{"compound": "C7H5ClO2", "space_group": "P21", "experiment": "volume = 11.10 Å³/atom (298 K, diffraction)", "method": "r2SCAN+rVV10", "volume [Å³ per atom]": 10.2}
{"compound": "CoPt₃Ni₄", "space_group": "Imm2, #44", "method": "r2SCAN", "formation energy [eV per atom]": -0.12}
{"compound": "Sr₃NiO₄", "space_group": "R3̄c, #167", "method": "HSE06", "calculated band gap [eV]": 3.50}
{"compound": "La₃Fe₂O₃P₂", "space_group": "I4/mmm, #139", "method": "r2SCAN", "remark": "doubtful: the differences between the cells may be largely numerical noise or rounding", "shortest distance from P to its first shell of neighbours [Å]": 1.858, "longest distance from P to its first shell of neighbours [Å]": 1.858}